{"compound": "MoWS4", "space_group": "No. 187", "system": "pressurized to 1.5 GPa", "method": "SevenNet-0+D3(BJ) (machine-learned potential)", "cell volume per atom [Å^3/atom]": 17}
{"compound": "GaS (gallium(II) sulfide)", "space_group": "No. 187", "method": "r2SCAN+D3(BJ)", "unit-cell edge length a [Å]": 3.576, "c-axis length [Å]": 15.49, "mass density [g cm⁻³]": 3.943, "mean nearest-neighbour distance [Å]": 2.325, "minimum nearest-neighbour distance for Ga [Å]": 2.325, "experimental value": "GaS (P63/mmc): density = 3.8 g/cm³"}
{"compound": "Mo4Nb2WNi", "space_group": "No. 123", "system": "+1.5% (001) biaxial strain, out-of-plane dimension fixed", "method": "PET-MAD-S 1.6 (machine-learned potential)", "strain energy [meV/atom]": 8.760, "mean in-plane normal stress in the tension-positive convention [GPa]": 5.857}
{"compound": "TlBiTe2 (thallium bismuth telluride)", "space_group": "No. 166", "method": "PW91", "E_form [eV atom⁻¹]": -0.3}
{"compound": "NiWO4", "space_group": "P2/c", "system": "-3% biaxial strain in the (100) plane", "method": "PBEsol", "net spin moment [μB per atom]": 0.3}
{"compound": "ZrPtSe2Te2", "system": "sheet", "method": "SCAN", "computed E_gap [eV]": 0.4}
{"compound": "ReMoTe4", "system": "sheet", "method": "r2SCAN+rVV10", "work function [eV]": 4.5}
{"compound": "Ga7P4Sb3", "space_group": "Cm", "system": "-0.75% biaxial strain in the (001) plane", "method": "TASK", "computed lowest direct band-gap energy E_dir [eV]": 1.087}
{"compound": "rocksalt tin telluride", "space_group": "No. 225", "method": "RPBE", "cell volume per atom [Å^3/atom]": 34, "experimental value": "volume = 31.45 Å³/atom (diffraction)"}
{"compound": "Sc2LuLaO6", "space_group": "No. 164", "method": "LDA", "electron band mass [m0]": 0.91}
{"compound": "ScSe (scandium monoselenide)", "space_group": "No. 216", "method": "PBE+D3(BJ)", "electronic density of states near the Fermi level (within about 0.2 eV) [states/eV per atom]": 0.664, "⟨v_F⟩ [10⁵ m/s]": 4.138, "energy difference ΔE with respect to the P-3m1 phase [meV/atom]": 282.4}
{"compound": "GeC (germanium carbide)", "system": "sheet, uniaxial strain ε_xx = +0.8%, x ∥ shortest lattice vector", "method": "PBEsol", "computed E_gap [eV]": 2.1}
{"compound": "Mg2SiGeO6", "space_group": "R3", "method": "LDA", "total (electronic + ionic) dielectric constant": 10}
{"compound": "Hf2S3Se", "space_group": "P3m1", "method": "GW (G0W0@PBE)", "computed lowest direct band-gap energy E_dir [eV]": 2.305}
{"compound": "Nb2ZrTi3N6", "space_group": "No. 156", "method": "PBE", "cell volume per atom [Å^3/atom]": 10}
{"compound": "GeC7", "space_group": "No. 187", "method": "GFN1-xTB (tight binding)", "electronic density of states near the Fermi level (within about 0.2 eV) [states/eV per atom]": 0.101}
{"compound": "tetragonal bismuth oxychloride", "system": "+4.5% [110] uniaxial strain, lateral dimensions fixed", "method": "MACE-MPA-0+D3(BJ) (machine-learned potential)", "remark": "without LO-TO splitting", "highest optical phonon frequency at Γ [cm⁻¹]": 452}
{"compound": "cubic BaZrO3", "space_group": "Pm-3m", "system": "-3% biaxial strain in the (001) plane", "method": "GW (G0W0@PBEsol)", "computed lowest direct band-gap energy E_dir [eV]": 4.896, "experimental value": "unstrained BaZrO3 (cubic perovskite, Pm-3m): smallest direct gap = 5.3 eV (Gamma-Gamma)"}
{"compound": "Zr2HfN3", "space_group": "No. 10", "method": "PBE+rVV10L", "remark": "doubtful: it includes the strain energy of another functional's geometry", "E_form [eV atom⁻¹]": -1.9}
{"compound": "CuYKO3", "space_group": "No. 44", "method": "PBEsol", "cell volume per atom [Å^3/atom]": 13}
{"compound": "BiLiI4", "space_group": "No. 74", "system": "+0.5% isotropic strain within the (001) plane", "method": "r²SCAN", "computed lowest direct band-gap energy E_dir [eV]": 2.136}
{"compound": "Sb2RuFeO6", "space_group": "No. 146", "method": "CHGNet 0.3.0 (machine-learned potential)", "lowest zone-center optical phonon frequency (negative if imaginary) [cm⁻¹]": -58.44}
{"compound": "Al3PAs2", "space_group": "No. 156", "method": "GFN1-xTB (tight binding)", "G_VRH [GPa]": 30.84, "VRH Young's modulus [GPa]": 80.44, "elastic stiffness c11 [GPa]": 117.4, "elastic stiffness c12 [GPa]": 47.88, "elastic stiffness c13 [GPa]": 40.10, "elastic stiffness c33 [GPa]": 125.6}
{"compound": "Ni2BiAsO6", "space_group": "Cmcm", "method": "PBE+U", "largest on-site spin moment [μ_B]": 1.790}
{"compound": "GaInAs2", "space_group": "No. 8", "system": "-0.8% strain applied along the [010] axis", "method": "PBEsol", "largest As–ligand distance in the first coordination shell [Å]": 2.636, "⟨ε_⊥⟩ [%]": 0.213}
{"compound": "Zn2SeTe", "space_group": "No. 156", "method": "LDA", "elastic stiffness c13 [GPa]": 35.06, "elastic stiffness c33 [GPa]": 121.1, "elastic stiffness c44 [GPa]": 22.58, "VRH Poisson's ratio": 0.305, "polycrystalline longitudinal sound velocity [km/s]": 4.147, "transverse elastic wave velocity in the polycrystal [km/s]": 2.197}
{"compound": "SnSi3C4", "space_group": "P-43m", "system": "at 8 GPa", "method": "HSE06@PBE", "computed lowest direct band-gap energy E_dir [eV]": 2.576}
{"compound": "Ti2HfCa3O9", "space_group": "No. 164", "system": "lattice fixed to that of Sr3HfTi2O9", "method": "PBEsol", "electron band mass [m0]": 0.66}
{"compound": "TiHfSr2O6", "space_group": "No. 87", "method": "r²SCAN", "remark": "doubtful", "electron band mass [m0]": 0.84}
{"compound": "WMoSe4", "system": "sheet, -0.8% biaxial strain in its plane", "method": "GFN1-xTB (tight binding)", "electron band mass [m0]": 0.64}
{"compound": "InBiSTe2", "system": "sheet", "method": "PBE", "remark": "doubtful", "VBM depth below vacuum [eV]": 6.0}
{"compound": "zincblende zinc telluride", "method": "GW (G0W0@PBE)", "computed lowest direct band-gap energy E_dir [eV]": 1.742, "experimental value": "band gap = 2.26 eV"}